Computed values

InTe(110) (C2/m), 8.3 Å film
functional: DFT (PBE)
electron affinity (EA): 4.71 eV

GeBiSbTe4 (R3m), sheet, 1 layer
functional: rev-vdW-DF2
ionization potential (IP): 5.26 eV

α-WO3(100) (P4/ncc), 5.2 Å film
functional: HSE06 hybrid DFT
computed band-gap energy: 4.28 eV
observed: bulk WO3 (γ, monoclinic I): band gap = 2.6 eV (298 K)

fcc Ti, neutral interstitial N, 27-atom cell, from the pure elements
functional: revPBE
remark: doubtful: it includes the strain energy of another functional's geometry
defect formation energy: -3.49 eV

orthorhombic MgSiN2(100) (Pna2_1), 10.6 Å film
functional: DFT (PBEsol)
computed minimum vertical band gap: 2.324 eV
observed: MgSiN2 (Pna21): smallest direct gap = 6.35 eV (film, optical transmittance)

matlockite-type SrFCl (P4/nmm), substitutional S on the Cl site, 1 in 8
functional: HSE06@PBE
computed width of the largest electronic gap close to E_F: 4.107 eV
computed occupied-unoccupied gap: 1.961 eV
total spin magnetic moment of the cell: 1 μB
maximum spin magnetic moment on a single atom: 0.432 μB

BeFeNiSi, (110) film, about 8 Å thick, with Ga for the outermost Be
functional: DFT (PBEsol)
remark: doubtful
magnetic moment: 0.03 μ_B/atom

ordered Ga0.5Al0.5P (P-4m2), substitutional Hg on the Ga site, 1 in 8
functional: DFT-LDA
remark: doubtful: it includes the strain energy of another functional's geometry
ΔE_sub: 1.75 eV

YAuMg (P-62m)
functional: DFT (PBEsol)
formation enthalpy: -0.44 eV per atom

In3Al3P2Sb4 (P3m1)
functional: r2SCAN meta-GGA
computed occupied-unoccupied gap: 0.000 eV

CoNiAl2, thin film exposing the (110) face, about 8 Å thick
functional: DFT (PBEsol)
mean density of states in a window of roughly ±0.2 eV centred on E_F: 0.628 states/eV per atom

GeSi2C2Sn (P3m1), (11-20) surface, 5.2 Å film
functional: DFT (PBEsol)
surface energy per unit area: 1.10 J/m2